Relaxed structures from a DFT study of As on O's site in HfO2 (Pca21)

They can include metastable forms and reference structures, such as a clean host or a free molecule. Learned potentials proposed many of the starting structures, and made any amorphous part.

A periodic cell (AsHf32O63, charge +4, atomic moments summing to 0.8 μB), relaxed in r2SCAN with forces of up to 0.54 eV/Å left:
96
Lattice="10.4923 0 0 5.2462 -10.0601 0 5.2462 0 -10.1175" pbc="T T T"
Hf 15.864 -3.892 -10.116
O 6.58 -0.175 -8.97
O 14.673 -9.98 -8.911
O 19.802 -9.783 -8.854
O 11.801 -5.32 -8.873
O 9.092 -4.582 -8.889
O 11.969 -0.177 -8.855
O 17.095 -5.215 -8.838
O 14.449 -4.981 -8.845
O 16.41 -7.868 -8.325
O 8.637 -7.121 -8.319
O 5.861 -2.853 -8.314
O 11.156 -2.948 -8.327
O 13.786 -2.174 -8.325
O 13.57 -7.391 -8.243
O 8.428 -1.908 -8.122
Hf 13.184 -9.516 -7.647
Hf 18.191 -8.852 -7.589
Hf 12.94 -3.865 -7.589
Hf 7.555 -3.719 -7.584
Hf 5.006 -1.159 -7.593
As 11.932 -7.354 -7.539
Hf 15.622 -6.176 -7.521
Hf 9.972 -5.788 -7.537
Hf 10.467 -1.256 -7.534
O 6.491 -0.23 -6.365
O 9.086 -9.852 -6.334
O 6.417 -5.167 -6.324
O 11.664 -5.191 -6.321
O 14.298 -4.837 -6.313
O 8.958 -4.722 -6.252
O 11.754 -0.162 -6.336
O 14.455 -9.96 -6.24
O 12.452 -7.879 -5.922
O 7.152 -7.849 -5.798
O 9.8 -7.18 -5.838
O 15.031 -7.201 -5.765
O 12.395 -2.835 -5.836
O 4.521 -2.156 -5.792
O 7.119 -2.841 -5.732
O 9.821 -2.202 -5.741
Hf 13.283 -1.178 -5.062
Hf 10.596 -8.922 -5.043
Hf 15.94 -8.883 -5.026
Hf 8.017 -6.217 -4.989
Hf 13.365 -6.134 -4.959
Hf 5.399 -3.818 -5.026
Hf 10.689 -3.831 -4.971
Hf 8.071 -1.242 -4.986
O 9.281 -9.872 -3.803
O 14.525 -9.877 -3.778
O 6.658 -5.225 -3.793
O 11.947 -5.201 -3.768
O 9.312 -4.875 -3.779
O 14.546 -4.853 -3.774
O 6.646 -0.183 -3.835
O 11.916 -0.186 -3.817
O 11.233 -7.869 -3.343
O 13.851 -7.226 -3.264
O 3.338 -2.18 -3.257
O 5.97 -7.91 -3.215
O 8.59 -7.221 -3.24
O 5.961 -2.865 -3.224
O 11.235 -2.862 -3.229
O 8.596 -2.205 -3.242
Hf 12.94 -8.905 -2.562
Hf 10.328 -1.198 -2.553
Hf 7.714 -8.91 -2.527
Hf 5.086 -6.238 -2.505
Hf 10.352 -6.219 -2.53
Hf 7.7 -3.878 -2.539
Hf 12.97 -3.85 -2.49
Hf 5.081 -1.178 -2.54
O 9.089 -9.884 -1.279
O 14.332 -9.891 -1.294
O 6.491 -5.245 -1.285
O 11.694 -5.227 -1.257
O 3.852 -4.883 -1.265
O 9.092 -4.834 -1.279
O 1.239 -0.245 -1.334
O 6.476 -0.206 -1.29
O 12.4 -7.874 -0.768
O 7.106 -7.924 -0.658
O 4.534 -7.217 -0.683
O 9.744 -7.228 -0.719
O 1.91 -2.905 -0.673
O 7.148 -2.881 -0.714
O 4.51 -2.202 -0.739
O 9.789 -2.171 -0.718
Hf 5.342 -9.005 -0.181
Hf 8.025 -6.191 -0.12
Hf 5.413 -3.863 -0.064
Hf 2.798 -1.219 -0.08
Hf 10.711 -8.895 -0.033
Hf 13.235 -6.182 -0.022
Hf 8.032 -1.2 -0.02

A periodic cell (AsHf64O127, charge +7), relaxed in r2SCAN with forces of up to 0.11 eV/Å left:
192
Lattice="0 10.0601 10.1175 0 10.0601 -10.1175 -10.4923 10.0601 0" pbc="T T T"
O -0.314 10.012 -8.825
O -3.829 14.885 -8.842
O -6.494 15.301 -8.845
O -1.654 12.224 -8.414
O -7.211 17.963 -8.364
Hf -5.508 13.978 -7.565
Hf -8.054 16.226 -7.632
As -0.41 11.247 -7.487
Hf -3.261 11.264 -7.471
Hf -0.097 8.458 -7.311
O -1.607 10.15 -6.67
O -9.601 20.35 -6.636
O -4.097 14.909 -6.304
O -1.436 15.105 -6.347
O -6.729 15.3 -6.305
O -0.623 12.542 -6.207
O -6.745 20.167 -6.205
O -8.864 17.584 -6.058
O -3.426 12.296 -5.755
O -6.004 12.925 -5.803
O -3.354 17.241 -5.766
O -6.039 17.86 -5.788
O -0.87 7.824 -5.617
O -8.657 22.402 -5.567
Hf -7.726 13.897 -5.055
Hf -2.588 8.828 -4.973
Hf -5.207 11.287 -4.952
Hf -2.568 13.972 -5.018
Hf -10.37 16.186 -5.006
Hf -5.111 16.252 -5.029
Hf -7.663 18.82 -4.893
Hf -10.349 21.526 -4.582
O -1.217 10.141 -3.893
O -9.054 20.051 -3.896
O -1.25 5.236 -3.789
O -3.867 9.914 -3.756
O -6.482 10.232 -3.753
O -9.113 14.9 -3.793
O -3.835 14.887 -3.77
O -6.479 15.255 -3.781
O -1.266 15.26 -3.796
O -3.826 19.921 -3.783
O -9.107 24.963 -3.772
O -6.423 20.245 -3.72
O -1.629 12.711 -3.587
O -7.135 12.868 -3.298
O -9.719 17.323 -3.345
O -1.892 17.937 -3.258
O -7.101 22.952 -3.293
O -1.971 7.896 -3.206
O -4.476 12.299 -3.249
O -4.532 17.249 -3.247
O -7.127 17.885 -3.21
O -9.676 22.363 -2.968
Hf -0.204 3.873 -2.555
Hf -2.84 6.216 -2.531
Hf -0.192 8.846 -2.515
Hf -5.414 8.889 -2.528
Hf -8.025 11.232 -2.523
Hf -2.815 11.23 -2.505
Hf -5.431 13.932 -2.493
Hf -0.2 14.002 -2.45
Hf -8.068 16.227 -2.485
Hf -2.805 16.287 -2.517
Hf -5.362 18.917 -2.465
Hf -7.935 21.291 -2.448
O -1.451 5.261 -1.284
O -4.032 9.884 -1.262
O -1.409 10.248 -1.312
O -9.321 14.926 -1.263
O -4.051 14.929 -1.258
O -6.671 15.292 -1.267
O -1.44 15.257 -1.265
O -9.264 19.909 -1.316
O -4.005 19.926 -1.252
O -9.277 24.936 -1.257
O -6.64 10.247 -1.246
O -6.626 20.283 -1.222
O -0.769 2.939 -0.769
O -8.598 12.287 -0.76
O -3.365 12.251 -0.768
O -0.763 12.898 -0.751
O -0.74 17.901 -0.758
O -3.364 22.32 -0.755
O -5.988 22.935 -0.762
O -8.583 27.304 -0.754
O -3.384 7.205 -0.717
O -5.961 7.874 -0.732
O -0.736 7.887 -0.75
O -5.99 12.92 -0.739
O -8.618 17.263 -0.717
O -3.34 17.296 -0.729
O -5.973 17.945 -0.694
O -8.542 22.232 -0.626
Hf -10.328 11.358 -0.241
Hf -2.537 3.92 -0.119
Hf -7.602 8.797 -0.055
Hf -5.077 6.188 0.024
Hf -2.489 8.899 -0.006
Hf -5.118 11.236 0.012
Hf -2.478 13.892 0.039
Hf -7.692 13.963 -0.03
Hf -10.356 16.298 0.002
Hf -5.091 16.28 0.007
Hf -7.723 18.948 0.015
Hf -2.426 18.858 0.032
Hf -10.331 21.279 -0.008
Hf -5.096 21.265 -0.035
Hf -7.712 23.942 0.021
Hf -10.337 26.277 -0.03
O -1.263 5.076 1.237
O -1.267 10.234 1.245
O -3.926 9.846 1.268
O -6.626 10.307 1.333
O -9.086 14.905 1.271
O -3.859 14.908 1.266
O -6.474 15.345 1.259
O -1.22 15.264 1.266
O -9.121 19.907 1.263
O -3.799 19.929 1.273
O -6.452 20.314 1.292
O -9.1 24.936 1.265
O -9.721 27.308 1.64
O -7.157 13.031 1.734
O -4.607 22.41 1.71
O -4.59 7.182 1.843
O -1.941 7.839 1.762
O -9.639 12.22 1.794
O -4.57 12.25 1.761
O -1.954 12.909 1.827
O -9.838 17.216 1.833
O -4.532 17.286 1.796
O -1.849 17.918 1.833
O -7.217 17.96 1.818
O -9.837 22.273 1.807
O -7.201 22.994 1.842
Hf -0.071 4.065 2.503
Hf -5.491 8.872 2.545
Hf -0.214 8.893 2.526
Hf -2.852 11.222 2.532
Hf -0.199 13.889 2.546
Hf -5.408 13.967 2.477
Hf -2.831 16.236 2.535
Hf -8.088 21.291 2.544
Hf -2.852 6.235 2.557
Hf -8.039 16.3 2.557
Hf -5.505 18.896 2.561
Hf -7.695 11.569 2.924
O -4.112 9.853 3.806
O -1.476 10.233 3.803
O -9.318 14.938 3.824
O -4.078 14.885 3.801
O -6.665 15.232 3.805
O -1.451 15.281 3.802
O -9.352 19.923 3.82
O -6.759 20.305 3.837
O -9.304 25.041 3.794
O -4.208 19.965 3.873
O -6.173 12.668 4.077
O -0.765 7.838 4.299
O -3.415 12.239 4.324
O -3.406 17.276 4.3
O -6.034 17.909 4.32
O -8.641 22.309 4.346
O -0.741 12.922 4.366
O -8.607 17.256 4.359
Hf -2.469 8.873 5.077
Hf -5.07 11.185 5.113
Hf -2.497 13.893 5.062
Hf -10.343 16.321 5.117
Hf -5.102 16.262 5.059
Hf -7.752 18.945 5.087
Hf -10.362 21.291 5.088
Hf -7.694 14.006 5.154
O -3.861 14.906 6.329
O -6.457 15.277 6.345
O -1.219 10.233 6.367
O -9.092 19.929 6.381
O -4.526 12.231 6.838
O -4.538 17.304 6.812
O -1.932 12.922 6.862
O -9.791 17.261 6.873
O -7.162 17.946 6.894
O -9.812 22.268 6.944
Hf -0.171 8.866 7.621
Hf -2.798 11.232 7.596
Hf -5.416 13.899 7.608
Hf -8.021 16.272 7.614
O -1.406 10.273 8.946
O -4.042 14.902 8.858
O -6.648 15.264 8.868
O -9.241 19.905 8.986

A periodic cell (AsHf64O127, charge +6, atomic moments summing to 0.8 μB), relaxed in r2SCAN:
192
Lattice="0 10.0601 10.1175 0 10.0601 -10.1175 -10.4923 10.0601 0" pbc="T T T"
O -0.478 10.07 -8.831
O -3.831 14.878 -8.848
O -6.474 15.29 -8.847
O -7.188 17.951 -8.357
O -1.597 12.436 -8.199
Hf -5.476 13.966 -7.563
Hf -8.029 16.216 -7.625
As -0.249 11.203 -7.45
Hf -3.156 11.275 -7.44
Hf -0.096 8.426 -7.307
O -9.292 20.1 -6.956
O -1.563 10.077 -6.557
O -4.042 14.898 -6.312
O -6.692 15.288 -6.311
O -6.661 20.18 -6.196
O -8.831 17.501 -6.018
O -5.975 12.929 -5.79
O -0.704 13.01 -5.819
O -3.352 17.264 -5.773
O -6.031 17.852 -5.788
O -3.39 12.273 -5.706
O -0.832 7.804 -5.588
O -8.709 22.332 -5.636
Hf -7.703 13.896 -5.052
Hf -2.471 13.986 -5.057
Hf -2.566 8.837 -4.987
Hf -5.181 11.28 -4.957
Hf -10.339 16.166 -4.996
Hf -5.079 16.243 -5.03
Hf -7.676 18.848 -4.932
Hf -10.462 21.642 -4.572
O -1.253 10.186 -3.857
O -9.107 20.061 -3.95
O -1.241 5.229 -3.782
O -3.873 9.886 -3.757
O -6.479 10.232 -3.758
O -9.096 14.888 -3.784
O -3.822 14.875 -3.766
O -6.47 15.267 -3.782
O -1.254 15.28 -3.793
O -3.828 19.921 -3.776
O -9.108 24.953 -3.778
O -6.437 20.256 -3.725
O -1.695 12.747 -3.434
O -7.133 12.877 -3.288
O -9.732 17.301 -3.309
O -7.115 22.937 -3.302
O -1.966 7.904 -3.196
O -4.51 12.258 -3.209
O -4.536 17.25 -3.245
O -7.15 17.912 -3.228
O -1.897 17.945 -3.239
O -9.689 22.376 -2.96
Hf -0.192 3.872 -2.545
Hf -2.826 6.215 -2.528
Hf -5.405 8.889 -2.533
Hf -0.189 8.861 -2.533
Hf -8.005 11.231 -2.525
Hf -2.823 11.221 -2.496
Hf -5.415 13.933 -2.499
Hf -8.052 16.238 -2.486
Hf -2.808 16.278 -2.521
Hf -5.368 18.926 -2.473
Hf -7.953 21.264 -2.478
Hf -0.201 14.021 -2.439
O -1.434 5.256 -1.28
O -4.025 9.869 -1.251
O -1.393 10.259 -1.295
O -9.309 14.928 -1.261
O -6.656 15.293 -1.266
O -1.431 15.27 -1.259
O -9.251 19.906 -1.33
O -9.258 24.937 -1.251
O -6.624 10.244 -1.244
O -4.037 14.925 -1.249
O -4.001 19.921 -1.243
O -6.618 20.297 -1.226
O -8.575 12.287 -0.771
O -8.564 27.297 -0.751
O -0.756 2.933 -0.748
O -3.359 7.192 -0.702
O -5.944 7.868 -0.734
O -0.716 7.896 -0.743
O -3.345 12.237 -0.732
O -5.971 12.927 -0.728
O -0.727 12.926 -0.698
O -8.593 17.26 -0.7
O -3.328 17.293 -0.722
O -5.963 17.944 -0.705
O -0.716 17.908 -0.742
O -3.328 22.304 -0.714
O -5.951 22.947 -0.739
O -8.523 22.228 -0.635
Hf -10.304 11.358 -0.245
Hf -2.521 3.924 -0.104
Hf -5.068 6.179 0.012
Hf -7.58 8.785 -0.048
Hf -2.466 8.9 -0.003
Hf -5.1 11.241 0.016
Hf -2.462 13.892 0.048
Hf -7.687 13.969 -0.023
Hf -10.338 16.298 0.008
Hf -5.078 16.282 0.006
Hf -7.703 18.95 0.018
Hf -2.413 18.866 0.034
Hf -10.313 21.284 -0.006
Hf -5.069 21.269 -0.012
Hf -7.692 23.934 0.023
Hf -10.319 26.277 -0.028
O -1.271 5.109 1.242
O -3.901 9.849 1.274
O -1.246 10.247 1.251
O -6.593 10.291 1.331
O -9.097 14.903 1.28
O -3.853 14.906 1.273
O -1.207 15.265 1.27
O -6.466 15.351 1.26
O -9.098 19.916 1.259
O -3.738 19.95 1.29
O -6.422 20.306 1.294
O -9.083 24.925 1.268
O -9.703 27.29 1.648
O -9.573 12.222 1.732
O -7.13 13.031 1.728
O -4.586 7.182 1.827
O -1.926 7.867 1.781
O -4.564 12.24 1.787
O -1.947 12.918 1.85
O -9.826 17.232 1.839
O -4.518 17.291 1.797
O -1.841 17.902 1.831
O -7.195 17.965 1.826
O -9.817 22.271 1.822
O -4.562 22.381 1.763
O -7.173 22.985 1.845
Hf -2.845 6.251 2.537
Hf -0.194 8.905 2.535
Hf -2.836 11.22 2.538
Hf -0.184 13.886 2.547
Hf -5.402 13.968 2.482
Hf -2.823 16.23 2.542
Hf -0.133 4.064 2.551
Hf -5.459 8.864 2.556
Hf -8.037 16.29 2.552
Hf -5.478 18.904 2.57
Hf -8.069 21.292 2.55
Hf -7.653 11.523 2.878
O -1.406 5.252 3.758
O -4.073 9.854 3.812
O -1.45 10.257 3.808
O -9.283 14.943 3.817
O -4.064 14.886 3.806
O -6.657 15.226 3.803
O -1.429 15.28 3.805
O -9.327 19.932 3.819
O -6.732 20.306 3.834
O -9.275 25.006 3.798
O -4.175 19.97 3.87
O -6.178 12.677 4.097
O -0.725 7.898 4.342
O -3.406 12.243 4.34
O -3.391 17.271 4.311
O -6.01 17.917 4.333
O -0.72 12.927 4.382
O -8.591 17.262 4.359
O -8.615 22.299 4.364
Hf -2.451 8.883 5.076
Hf -5.054 11.184 5.113
Hf -2.48 13.896 5.069
Hf -7.715 13.968 5.122
Hf -10.329 16.324 5.096
Hf -5.099 16.255 5.065
Hf -7.738 18.947 5.085
Hf -10.347 21.29 5.094
O -3.858 14.899 6.329
O -6.469 15.255 6.326
O -1.217 10.242 6.369
O -9.088 19.923 6.388
O -4.543 17.277 6.837
O -4.528 12.224 6.862
O -1.93 12.923 6.879
O -9.785 17.252 6.885
O -7.155 17.94 6.889
O -9.809 22.258 6.962
Hf -0.168 8.86 7.619
Hf -2.791 11.228 7.605
Hf -5.421 13.896 7.602
Hf -8.018 16.261 7.6
O -1.39 10.27 8.932
O -4.027 14.889 8.853
O -6.638 15.261 8.859
O -9.225 19.895 9.003

A periodic cell (AsHf32O63, charge +7), relaxed in HSE06 with forces of up to 0.13 eV/Å left:
96
Lattice="10.4923 0 0 5.2462 -10.0601 0 5.2462 0 -10.1175" pbc="T T T"
Hf 10.673 -3.866 -10.11
Hf 13.3 -1.251 -10.075
O 11.916 -5.214 -8.86
O 9.268 -4.99 -8.863
O 14.545 -4.761 -8.875
O 14.368 -9.862 -8.817
O 17.211 -5.279 -8.824
O 11.82 -0.231 -8.834
O 4.896 -0.034 -8.803
O 16.341 -7.783 -8.464
O 6.067 -2.902 -8.456
O 8.594 -2.258 -8.472
O 8.783 -7.898 -8.387
O 13.818 -7.074 -8.385
O 11.306 -7.925 -8.334
O 11.175 -2.885 -8.309
O 13.881 -2.155 -8.272
Hf 15.545 -6.088 -7.632
Hf 10.462 -6.03 -7.605
Hf 7.735 -3.889 -7.6
Hf 12.936 -3.813 -7.583
As 10.008 -8.87 -7.492
Hf 10.188 -1.251 -7.546
Hf 17.64 -8.87 -7.446
Hf 5.168 -1.59 -7.337
Hf 13.267 -8.588 -7.237
O 8.82 -9.947 -6.67
O 11.305 -9.795 -6.627
O 11.715 -5.184 -6.308
O 6.461 -5.128 -6.3
O 9.086 -5.043 -6.345
O 14.35 -4.849 -6.308
O 9.835 -7.584 -6.219
O 11.434 -0.143 -6.182
O 8.873 -0.009 -6.185
O 14.814 -7.467 -6.102
O 6.877 -2.547 -6.086
O 9.586 -2.408 -5.889
O 17.455 -7.776 -5.753
O 12.322 -2.809 -5.829
O 12.328 -7.755 -5.637
O 4.384 -2.224 -5.643
Hf 7.975 -6.185 -5.029
Hf 13.337 -6.145 -5.001
Hf 5.419 -3.868 -5.013
Hf 10.677 -3.86 -5.012
Hf 13.167 -1.199 -4.983
Hf 8.065 -1.357 -4.864
Hf 15.775 -8.807 -4.798
Hf 10.693 -8.648 -4.636
O 9.318 -9.958 -3.909
O 6.705 -0.091 -3.886
O 6.69 -5.211 -3.786
O 11.94 -5.229 -3.782
O 9.262 -4.888 -3.801
O 14.57 -4.843 -3.77
O 11.948 -0.13 -3.675
O 14.589 -10.001 -3.638
O 8.955 -7.427 -3.627
O 14.102 -7.371 -3.468
O 6.162 -2.763 -3.409
O 11.278 -2.834 -3.32
O 6.14 -7.805 -3.202
O 8.729 -2.267 -3.2
O 3.369 -2.169 -3.237
O 11.429 -7.798 -3.035
Hf 5.155 -1.187 -2.608
Hf 7.834 -8.867 -2.538
Hf 5.127 -6.157 -2.506
Hf 10.366 -6.138 -2.49
Hf 7.75 -3.874 -2.477
Hf 12.998 -3.838 -2.53
Hf 13.086 -8.925 -2.438
Hf 10.444 -1.245 -2.396
O 9.209 -9.884 -1.335
O 6.496 -5.189 -1.258
O 11.778 -5.249 -1.257
O 3.861 -4.84 -1.263
O 9.156 -4.843 -1.284
O 6.559 -0.239 -1.316
O 14.417 -9.873 -1.117
O 1.352 -0.197 -1.104
O 7.194 -7.823 -0.806
O 4.492 -7.188 -0.824
O 9.741 -7.244 -0.844
O 1.905 -2.832 -0.817
O 4.595 -2.206 -0.836
O 12.447 -7.934 -0.679
O 7.177 -2.866 -0.7
O 9.77 -2.217 -0.707
Hf 5.484 -8.773 -0.207
Hf 10.671 -8.914 -0.081
Hf 13.249 -6.202 -0.074
Hf 2.974 -1.261 -0.115
Hf 8.092 -6.167 -0.028
Hf 10.708 -3.863 -0.042

A periodic cell (AsHf32O63, charge +6, net moment 1 μB), relaxed in HSE06 with forces of up to 0.15 eV/Å left:
96
Lattice="10.4923 0 0 5.2462 -10.0601 0 5.2462 0 -10.1175" pbc="T T T"
Hf 13.299 -1.255 -10.09
O 17.187 -5.292 -8.852
O 11.891 -5.229 -8.861
O 9.245 -4.967 -8.88
O 14.535 -4.763 -8.884
O 10.02 -10.051 -8.831
O 14.426 -9.864 -8.82
O 11.895 -0.207 -8.837
O 6.046 -2.911 -8.476
O 11.393 -7.917 -8.407
O 16.372 -7.826 -8.392
O 13.842 -7.077 -8.385
O 8.597 -2.225 -8.438
O 11.184 -2.885 -8.321
O 13.869 -2.171 -8.285
O 8.872 -7.706 -8.213
Hf 15.55 -6.101 -7.639
Hf 10.385 -6.045 -7.58
Hf 7.718 -3.882 -7.64
Hf 12.932 -3.849 -7.595
Hf 10.25 -1.246 -7.555
As 10.195 -8.921 -7.48
Hf 17.776 -8.857 -7.443
Hf 13.31 -8.622 -7.271
Hf 5.152 -1.627 -7.336
O 11.631 -10.048 -6.926
O 8.906 -10.019 -6.581
O 9.091 -4.845 -6.37
O 6.49 -5.184 -6.321
O 11.729 -5.199 -6.326
O 14.359 -4.864 -6.322
O 14.258 -10.006 -6.168
O 11.535 -0.166 -6.219
O 14.813 -7.44 -6.057
O 6.912 -2.625 -6.057
O 9.784 -7.141 -5.856
O 12.345 -2.84 -5.821
O 9.665 -2.301 -5.838
O 12.284 -7.84 -5.675
O 17.501 -7.826 -5.716
O 4.418 -2.255 -5.616
Hf 8.049 -6.175 -5.078
Hf 13.295 -6.176 -5.027
Hf 5.435 -3.922 -5.016
Hf 10.668 -3.864 -5.037
Hf 13.186 -1.213 -5.006
Hf 15.803 -8.876 -4.876
Hf 8.052 -1.303 -4.925
Hf 10.573 -8.554 -4.63
O 9.27 -9.931 -3.892
O 6.642 -0.086 -3.934
O 6.668 -5.25 -3.787
O 11.902 -5.245 -3.798
O 9.238 -4.866 -3.809
O 14.534 -4.856 -3.799
O 14.545 -9.967 -3.662
O 11.906 -0.188 -3.704
O 8.847 -7.395 -3.482
O 13.972 -7.307 -3.392
O 6.089 -2.811 -3.368
O 11.23 -2.87 -3.286
O 6.022 -7.895 -3.162
O 3.34 -2.156 -3.217
O 8.654 -2.231 -3.234
O 11.348 -7.817 -3.005
Hf 12.98 -3.848 -2.55
Hf 5.137 -1.179 -2.622
Hf 7.777 -8.904 -2.541
Hf 13.048 -8.934 -2.469
Hf 5.102 -6.176 -2.53
Hf 10.329 -6.123 -2.485
Hf 7.716 -3.877 -2.505
Hf 10.397 -1.239 -2.437
O 9.196 -9.872 -1.325
O 6.484 -5.203 -1.269
O 11.771 -5.249 -1.276
O 3.859 -4.835 -1.286
O 9.128 -4.837 -1.291
O 6.54 -0.242 -1.324
O 14.4 -9.871 -1.15
O 1.334 -0.225 -1.115
O 7.211 -7.839 -0.812
O 4.507 -7.166 -0.788
O 9.787 -7.201 -0.764
O 1.93 -2.864 -0.789
O 4.602 -2.197 -0.82
O 12.473 -7.95 -0.652
O 7.176 -2.877 -0.706
O 9.771 -2.215 -0.728
Hf 5.481 -8.772 -0.239
Hf 10.681 -8.905 -0.063
Hf 13.251 -6.193 -0.089
Hf 10.695 -3.87 -0.064
Hf 2.979 -1.272 -0.109
Hf 8.079 -6.172 -0.025
Hf 5.43 -3.882 -0.008

A periodic cell (AsHf32O63, charge +7), relaxed in DD-RSH-CAM with forces of up to 0.15 eV/Å left:
96
Lattice="10.4923 0 0 5.2462 -10.0601 0 5.2462 0 -10.1175" pbc="T T T"
Hf 10.67 -3.865 -10.098
Hf 13.292 -1.255 -10.073
O 11.92 -5.207 -8.85
O 9.278 -5.008 -8.861
O 14.554 -4.775 -8.869
O 14.376 -9.876 -8.817
O 17.215 -5.266 -8.82
O 11.824 -0.221 -8.836
O 4.899 -0.034 -8.796
O 16.353 -7.778 -8.469
O 6.076 -2.893 -8.463
O 8.612 -2.277 -8.485
O 8.787 -7.922 -8.391
O 13.83 -7.086 -8.392
O 11.295 -7.925 -8.329
O 11.189 -2.876 -8.319
O 13.892 -2.167 -8.286
Hf 15.549 -6.096 -7.624
Hf 10.468 -6.031 -7.589
Hf 7.738 -3.886 -7.592
Hf 12.935 -3.809 -7.571
As 10.009 -8.875 -7.494
Hf 10.187 -1.258 -7.542
Hf 17.643 -8.873 -7.442
Hf 5.167 -1.585 -7.34
Hf 13.267 -8.587 -7.228
O 8.821 -9.947 -6.673
O 11.294 -9.79 -6.621
O 11.707 -5.165 -6.3
O 6.449 -5.109 -6.295
O 9.074 -5.061 -6.341
O 14.342 -4.865 -6.304
O 9.842 -7.6 -6.23
O 11.428 -0.132 -6.185
O 8.862 -0.022 -6.19
O 14.807 -7.474 -6.105
O 6.87 -2.542 -6.09
O 9.574 -2.418 -5.897
O 17.447 -7.761 -5.767
O 12.309 -2.793 -5.837
O 4.37 -2.235 -5.664
O 12.323 -7.742 -5.646
Hf 7.964 -6.184 -5.016
Hf 13.335 -6.148 -4.989
Hf 5.411 -3.859 -5.002
Hf 10.675 -3.852 -5.001
Hf 13.17 -1.204 -4.972
Hf 8.061 -1.358 -4.861
Hf 15.78 -8.799 -4.791
Hf 10.692 -8.649 -4.64
O 9.328 -9.966 -3.901
O 6.713 -0.08 -3.882
O 6.695 -5.193 -3.779
O 11.948 -5.212 -3.775
O 9.273 -4.897 -3.796
O 14.578 -4.853 -3.763
O 11.959 -0.117 -3.675
O 14.596 -10.008 -3.638
O 8.958 -7.431 -3.635
O 14.117 -7.379 -3.479
O 6.175 -2.748 -3.418
O 11.295 -2.819 -3.329
O 3.387 -2.181 -3.251
O 6.158 -7.789 -3.217
O 8.745 -2.279 -3.214
O 11.443 -7.786 -3.055
Hf 5.16 -1.189 -2.601
Hf 7.836 -8.861 -2.527
Hf 5.134 -6.161 -2.498
Hf 10.369 -6.144 -2.483
Hf 7.755 -3.869 -2.47
Hf 13.003 -3.834 -2.523
Hf 13.09 -8.917 -2.434
Hf 10.45 -1.244 -2.39
O 9.206 -9.897 -1.33
O 6.489 -5.178 -1.251
O 11.77 -5.239 -1.251
O 9.148 -4.855 -1.28
O 3.855 -4.849 -1.259
O 6.554 -0.224 -1.317
O 14.409 -9.883 -1.114
O 1.35 -0.189 -1.102
O 9.727 -7.26 -0.858
O 7.176 -7.813 -0.807
O 4.477 -7.2 -0.838
O 12.384 -2.824 -0.829
O 4.583 -2.219 -0.847
O 12.432 -7.92 -0.693
O 7.163 -2.857 -0.713
O 9.756 -2.228 -0.72
Hf 5.474 -8.776 -0.202
Hf 10.669 -8.912 -0.075
Hf 13.245 -6.198 -0.073
Hf 2.973 -1.269 -0.114
Hf 8.089 -6.171 -0.019
Hf 10.701 -3.862 -0.034

A periodic cell (AsHf32O63, charge +6, net moment 1 μB), relaxed in DD-RSH-CAM with forces of up to 0.21 eV/Å left:
96
Lattice="10.4923 0 0 5.2462 -10.0601 0 5.2462 0 -10.1175" pbc="T T T"
Hf 10.673 -3.884 -10.113
Hf 13.289 -1.258 -10.09
O 11.896 -5.223 -8.85
O 9.253 -4.991 -8.877
O 14.543 -4.778 -8.878
O 10.017 -10.05 -8.828
O 14.436 -9.878 -8.817
O 17.19 -5.28 -8.85
O 11.902 -0.198 -8.838
O 6.058 -2.905 -8.484
O 8.616 -2.245 -8.453
O 11.383 -7.923 -8.399
O 16.391 -7.819 -8.398
O 13.856 -7.091 -8.39
O 11.197 -2.877 -8.331
O 13.881 -2.184 -8.3
O 8.887 -7.741 -8.199
Hf 15.555 -6.111 -7.632
Hf 10.387 -6.048 -7.559
Hf 7.723 -3.882 -7.633
Hf 12.932 -3.846 -7.585
As 10.2 -8.93 -7.49
Hf 10.248 -1.254 -7.549
Hf 17.776 -8.862 -7.436
Hf 13.31 -8.622 -7.262
Hf 5.154 -1.625 -7.342
O 11.621 -10.042 -6.93
O 8.911 -10.016 -6.586
O 9.083 -4.85 -6.365
O 6.479 -5.166 -6.316
O 11.722 -5.179 -6.318
O 14.351 -4.88 -6.32
O 14.249 -10.016 -6.165
O 11.531 -0.157 -6.22
O 14.808 -7.447 -6.061
O 6.906 -2.618 -6.065
O 9.773 -7.125 -5.843
O 12.332 -2.824 -5.831
O 9.654 -2.308 -5.845
O 12.281 -7.825 -5.684
O 17.489 -7.813 -5.726
O 4.404 -2.268 -5.64
Hf 8.044 -6.175 -5.069
Hf 13.293 -6.177 -5.015
Hf 5.43 -3.916 -5.006
Hf 10.665 -3.856 -5.027
Hf 13.19 -1.216 -5
Hf 15.802 -8.871 -4.87
Hf 8.051 -1.308 -4.914
Hf 10.566 -8.549 -4.641
O 9.278 -9.936 -3.888
O 6.651 -0.075 -3.932
O 6.674 -5.235 -3.78
O 11.911 -5.227 -3.791
O 9.249 -4.875 -3.803
O 14.543 -4.865 -3.793
O 14.551 -9.976 -3.658
O 11.914 -0.177 -3.706
O 8.846 -7.399 -3.482
O 13.986 -7.315 -3.402
O 6.103 -2.796 -3.379
O 11.245 -2.856 -3.296
O 6.033 -7.887 -3.173
O 3.357 -2.165 -3.233
O 8.671 -2.244 -3.24
O 11.36 -7.803 -3.03
Hf 5.143 -1.177 -2.618
Hf 7.78 -8.901 -2.533
Hf 13.048 -8.925 -2.467
Hf 5.109 -6.179 -2.525
Hf 10.332 -6.131 -2.478
Hf 7.72 -3.877 -2.498
Hf 12.984 -3.841 -2.546
Hf 10.404 -1.24 -2.43
O 9.193 -9.885 -1.32
O 6.475 -5.193 -1.262
O 11.761 -5.237 -1.273
O 9.12 -4.851 -1.285
O 3.852 -4.842 -1.284
O 6.535 -0.227 -1.325
O 14.394 -9.879 -1.15
O 1.332 -0.216 -1.116
O 7.194 -7.831 -0.816
O 4.493 -7.174 -0.8
O 9.776 -7.215 -0.774
O 1.917 -2.854 -0.803
O 4.591 -2.211 -0.833
O 12.458 -7.933 -0.668
O 7.162 -2.87 -0.718
O 9.757 -2.225 -0.74
Hf 5.472 -8.773 -0.235
Hf 10.681 -8.902 -0.056
Hf 13.244 -6.183 -0.094
Hf 10.686 -3.869 -0.059
Hf 2.98 -1.28 -0.11
Hf 8.074 -6.179 -0.015
